DFT results

## Au6In2Sn (space group C2/m)
DFT-PBEsol results
volume: 19 Å3/atom

## SnPbO3 (space group R-3)
r2SCAN+rVV10 results
volume: 16 Å3/atom
experiment: SnPbO3 (Fd-3m): volume = 15.39 Å³/atom (diffraction)

## orthorhombic Co<sub>2</sub>Ni<sub>3</sub>Cu<sub>2</sub>Al<sub>7</sub> (space group Amm2, orthorhombic)
PET-OMat-S (machine-learned potential) results
volume: 12 Å3/atom

## cubic WCr (space group Pm-3m, cubic)
DFT-PBEsol results
volume: 13 Å3/atom

## monoclinic Ca<sub>2</sub>La<sub>3</sub>Ir<sub>2</sub> (space group C2/m, monoclinic)
DFT-PBEsol results
volume: 29 Å3/atom

## orthorhombic Sr<sub>2</sub>Ca<sub>2</sub>SiGe (space group Imma, orthorhombic)
SevenNet-l3i5 (machine-learned potential) results
volume: 32 Å3/atom

## monoclinic B<sub>2</sub>Al<sub>3</sub>In<sub>3</sub>Sb<sub>4</sub>As<sub>4</sub> (space group C2, monoclinic)
DFT-r2SCAN results
volume: 25 Å3/atom

## rhombohedral Si<sub>2</sub>S<sub>3</sub> (space group R-3, rhombohedral)
rev-vdW-DF2 results
volume: 20 Å3/atom

## BaAu2InSn (space group I-4m2)
DFT-PBEsol results
volume: 25 Å3/atom

## monoclinic HfTaNiSi<sub>2</sub> (space group C2/m, monoclinic)
PET-OMat-S (machine-learned potential) results
volume: 15 Å3/atom

## monoclinic MgHgZn6SeSTe6 (space group No. 8)
SevenNet-l3i5 (machine-learned potential) results
volume: 29 Å3/atom

## orthorhombic BaMgAuGe<sub>2</sub> (space group F222, orthorhombic)
DFT-PBEsol results
remark: doubtful: it relaxed to a cell whose proportions differ from the given one's by over 8%
volume: 23 Å3/atom